Computed values

| Compound | Space group | Case | Functional | Remark | Result | experiment |
|---|---|---|---|---|---|---|
| GdNbO4 | I41/amd | - | PBE0 | - | maximum local spin moment 6.945 μB | - |
| platinous sulfide (PtS) | No. 131 | ε_biax = -2.4% in the (110) plane, all other strains zero | HSE | - | frequency of the lowest Γ-point optical mode (negative values denote imaginary frequencies) 115.2 1/cm | - |
| Ba₂Ni₂Pt | No. 164 | - | LAK | - | calculated band-gap energy 0.00 eV | - |
| In2GeS | R-3m | - | r2SCAN-L | - | mean atomic volume 22.8 Å³/atom | - |
| brownmillerite Sr₂In₂O₅ | - | uniaxial [001] strain of +2% | HISS | - | calculated minimum direct band gap 3.053 eV | - |
| SrGaAs | No. 156 | - | r²SCAN | - | mean atomic volume 26.0 Å³/atom | - |
| LaPt₃Al₂ | No. 191 | - | PET-OMat-S (machine-learned potential) | - | mean atomic volume 18.5 Å³/atom | - |
| HfTaSi | No. 129 | - | r2SCAN+SOC | - | mean atomic volume 17.7 Å³/atom | - |
| ZrPtS₂Te₂ | No. 156 | - | rev-vdW-DF2 | - | K_0 32 GPa | - |
| Ta₂ZrSi₃C₆ | No. 156 | - | MACE-MPA-0 (machine-learned potential) | doubtful: the cell is unstable against strain in DFT | C44 16.41 GPa; VRH Poisson's ratio 0.378 | - |
| Al₄GeO₈ | No. 12 | - | optB88-vdW | - | m_e* 0.43 mₑ | - |
| PbAl₂S₄ | No. 97 | - | PBEsol+SOC | - | K_0 44 GPa | - |
| AlBAs₂ | No. 115 | (001)-plane biaxial strain: +0.5% | AM05 | - | E_strained − E_unstrained 0.463 meV per atom; mean in-plane normal stress in the tension-positive convention 0.819 GPa | - |
| ScZrRh2 | Fm-3m | - | GGA-PBEsol | without LO-TO splitting | highest Γ-point phonon frequency 245 1/cm | - |
| 2H-germanium | - | under +1.5% shear between [0001] and [112̄0] | GGA-PBEsol | - | E_strained − E_unstrained 0.592 meV per atom; tangential stress 0.571 GPa | - |
| NaKAuAs | No. 40 | - | optB88-vdW | - | calculated band-gap energy 0.92 eV | - |
| CdHfN₂ | No. 141 | - | HSE | - | calculated band-gap energy 1.57 eV | - |
| AgCuHgSnS₄ | No. 82 | (100)-plane biaxial strain: +1.5% | HSE | - | calculated band-gap energy 0.79 eV | - |
| YTi₂N₃ | No. 139 | - | MS0 | - | DOS near E_F (about ±0.2 eV) 0.386 states/eV per atom | - |
| MgCd₂SeTe₂ | No. 8 | 4 GPa | PET-MAD-S 1.6 (machine-learned potential) | - | mean atomic volume 29.8 Å³/atom | - |
| In3AlBi4 | P-43m | - | WC | doubtful: it includes the strain energy of another functional's geometry | formation energy per atom 0.06 eV per atom | - |
| CsAg2Cl2I | P21/m | - | MACE-MPA-0 (machine-learned potential) | - | frequency of the lowest Γ-point optical mode (negative values denote imaginary frequencies) 23.54 1/cm | - |
| ScZrRhCu | F-43m | - | HSE | - | frequency of the lowest Γ-point optical mode (negative values denote imaginary frequencies) 74.45 1/cm | - |
| lanthanum carbide (LaC₂) | No. 69 | - | r²SCAN | - | mean atomic volume 17.1 Å³/atom | LaC2 (I4/mmm): volume = 16.95 Å³/atom (diffraction) |
| MgCd2Zn4O7 | Cm | +0.5% biaxial strain in the (001) plane | GGA-PBEsol | - | mean atomic volume 10.7 Å³/atom | - |
| chalcopyrite BeSiN2 | I-42d | - | PET-MAD-S 1.6 (machine-learned potential) | - | formation energy per atom -1.43 eV per atom | - |
| zinc-blende mercury(II) sulfide | - | (001)-plane biaxial strain: +3% | optPBE-vdW | without LO-TO splitting | highest Γ-point phonon frequency 152 1/cm | HgS (F-43m): highest zone-centre phonon = 177 cm⁻¹ (film, optical spectra) |
| Ge3S2Se4 | P3m1 | - | r2SCAN+rVV10 | - | mean atomic volume 21.9 Å³/atom | - |
| ordered InP₀.₂₅As₀.₂₅Sb₀.₅ | No. 160 | - | GGA-PBEsol | - | arithmetic mean of the Voigt and Reuss shear moduli 22.35 GPa; Hill Young's modulus E_H 58.30 GPa; C11 82.36 GPa; C12 35.91 GPa; C13 29.39 GPa; C33 92.37 GPa | - |
| Mg₆ZnSe₃Te₄ | No. 160 | - | r²SCAN | - | formation energy per atom -1.13 eV per atom | - |
| HfPdCuGa | No. 216 | - | r²SCAN | - | lattice constant a 6.272 Å; D_calc 11.26 g/cc; mean nearest-neighbour distance 2.716 Å | - |
| SrPtZnAl₂ | No. 107 | - | r2SCAN+D3(BJ)-ATM | - | DOS near E_F (about ±0.2 eV) 0.494 states/eV per atom | - |